DFT results

crystal	symmetry	system	lab value	functional	result
Cd3MgZn2S4Se2	P3m1, trigonal	-	-	GGA-PBE	lattice parameter a 4.115 Å; unit cell dimension c 20.26 Å
Co2NiCu2Al5	P4mm, tetragonal	Si on the Al site (site 1 of 5), 20% Si-doped	-	GGA-PBEsol	lattice parameter a 2.862 Å; unit cell dimension c 14.47 Å; ⟨d_NN⟩ (dopant site, 14-fold coordination) 2.610 Å; ΔV/V (per-atom volumes) -1.265 %
LiPN2	I-42d, tetragonal	-	a = 4.575, c = 7.118 Å (quoted from Schnick and Luecke)	GGA-PBE	lattice parameter a 4.555 Å; unit cell dimension c 7.305 Å; theoretical density 2.889 g/cm^3; mean nearest-neighbor separation 1.762 Å; minimum distance between any two atoms 1.649 Å
Pb2CSe2	I-4m2, tetragonal	As on the C site, on 1 of 5 sublattice sites	-	PBE+D3(BJ)	lattice parameter a 4.013 Å; unit cell dimension c 16.51 Å; ⟨d_NN⟩ (dopant site, 4-fold coordination) 2.795 Å; ΔV/V (per-atom volumes) 3.542 %
ScIn3Te4	-	thin film exposing the (100) face, with a thickness of about 8 Å	-	LDA	lattice parameter a 6.896 Å; b lattice parameter 8.217 Å; mean nearest-neighbor separation 2.911 Å; distance between the outermost atomic planes 7.201 Å
AuCuSn8	C222, orthorhombic	-	-	GGA-PBE	lattice parameter a 6.654 Å; b lattice parameter 11.72 Å; unit cell dimension c 6.535 Å; theoretical density 7.884 g/cm^3; mean nearest-neighbor separation 2.822 Å; minimum distance between any two atoms 2.803 Å
HfZrTi2N4	P2/m, monoclinic	Pb on the Hf site, on 1 of 4 sublattice sites	-	GGA-PBE	lattice parameter a 5.448 Å; b lattice parameter 3.177 Å; unit cell dimension c 5.461 Å; ⟨d_NN⟩ (dopant site, 6-fold coordination) 2.441 Å; ΔV/V (per-atom volumes) 3.112 %
europium iron arsenide	I4/mmm, tetragonal	-	a = 3.898, c = 12.085 Å (tetragonal ThCr2Si2-type, 300 K, X-ray diffraction)	GGA-PBEsol	lattice parameter a 3.931 Å; unit cell dimension c 10.36 Å
Fe7Co	Im-3m, cubic	Ru on the Co site, on 1 of 4 sublattice sites	-	GGA-PBEsol	lattice parameter a 5.610 Å; ⟨d_NN⟩ (dopant site, 8-fold coordination) 2.465 Å; ΔV/V (per-atom volumes) 0.943 %
Ge3Si3N8	R-3m	-	-	GGA-PBEsol	lattice parameter a 5.633 Å; unit cell dimension c 13.88 Å; theoretical density 5.409 g/cm^3; mean nearest-neighbor separation 1.885 Å; average distance between Ge and its 4 nearest neighbours 1.905 Å
Pb4SnSe5	C2/m	In substituting for Pb (site 1 of 2), 1 in 12	-	GGA-PBEsol	lattice parameter a 7.428 Å; b lattice parameter 4.266 Å; unit cell dimension c 17.63 Å; ⟨d_NN⟩ (dopant site, 6-fold coordination) 2.926 Å; ΔV/V (per-atom volumes) -0.939 %
Be3ZnO3Se	Pm, monoclinic	-	-	GGA-PBEsol	lattice parameter a 5.155 Å; b lattice parameter 3.133 Å; unit cell dimension c 5.395 Å
Gd2O3	Ia-3	-	a = 10.815 Å (single crystal, 300 K, single-crystal X-ray diffraction)	GGA-PBE	lattice parameter a 10.85 Å
AlIn3S6	R3, rhombohedral	-	-	GGA-PBEsol	lattice parameter a 6.436 Å; unit cell dimension c 17.25 Å
BiSbSeTe2	-	free-standing 2D crystal	-	GGA-PBE	lattice parameter a 4.290 Å; b lattice parameter 7.441 Å; distance between the outermost atomic planes 7.396 Å
GeCrTe3	R-3, rhombohedral	-	a = 6.809, c = 20.444 Å (trigonal, 270 K), density = 6.091 g/cm³ (trigonal, 293 K, calculated from X-ray cell)	r²SCAN+D3(BJ)	lattice parameter a 6.864 Å; unit cell dimension c 20.68 Å; theoretical density 5.993 g/cm^3; mean nearest-neighbor separation 2.583 Å; mean spacing of neighbouring layers 6.892 Å
Cd4S3Se	P3m1, trigonal	-	-	GGA-PBE	lattice parameter a 4.241 Å; unit cell dimension c 13.83 Å
niobium diphosphide	C2/m, monoclinic	vanadium on the Nb site, on 1 of 12 sublattice sites	-	r²SCAN	lattice parameter a 8.828 Å; b lattice parameter 3.278 Å; unit cell dimension c 7.524 Å; ⟨d_NN⟩ (dopant site, 8-fold coordination) 2.528 Å; ΔV/V (per-atom volumes) -1.191 %
Ca2InN	P21/m, monoclinic	S on the N site, on 1 of 8 sublattice sites	-	GGA-PBE	lattice parameter a 3.571 Å; b lattice parameter 5.069 Å; unit cell dimension c 10.30 Å; ⟨d_NN⟩ (dopant site, 6-fold coordination) 2.709 Å; ΔV/V (per-atom volumes) 2.493 %
PbGe	R-3m, rhombohedral	-	-	LDA	lattice parameter a 3.387 Å; unit cell dimension c 30.98 Å; theoretical density 9.056 g/cm^3; mean nearest-neighbor separation 2.682 Å; minimum distance between any two atoms 2.512 Å
Nb6InSn	Pm-3, cubic	-	-	GGA-PBEsol	lattice parameter a 5.252 Å
Li5Al4	P-3m1, trigonal	-	-	GGA-PBE	lattice parameter a 4.452 Å; unit cell dimension c 8.405 Å; theoretical density 1.641 g/cm^3; mean nearest-neighbor separation 2.726 Å; minimum distance between any two atoms 2.718 Å
HgZnSSe	P3m1, trigonal	-	-	GGA-PBE	lattice parameter a 4.115 Å; unit cell dimension c 27.41 Å
Mg2GeSiN4	Pc, monoclinic	-	-	GGA-PBE	lattice parameter a 5.125 Å; b lattice parameter 6.583 Å; unit cell dimension c 5.421 Å